AgZn [Pm-3m, No. 221], at the lattice parameters of AgCd; r2SCAN; D(E) averaged from about 0.2 eV below to about 0.2 eV above EF: 0.266 states/eV per atom; mean Fermi velocity ⟨vF⟩: 14.18 10⁵ m/s
B1 ZnO; LDA (remark: doubtful: it includes the strain energy of another functional's geometry); heat of formation: -1.50 eV per atom [experiment: ZnO (hexagonal, P63mc): formation enthalpy -350.5 kJ/mol (298 K)]
cubic PbTiO3 [Pm-3m]; PBEsol; atomic volume: 12.1 Å³/atom [experiment: PbTiO3 (P4mm): volume 12.63 Å³/atom (diffraction)]
W2Mo2S3Te5 [Pm, No. 6]; PET-MAD-S 1.6+D3(BJ) (machine-learned potential); heat of formation: -0.47 eV per atom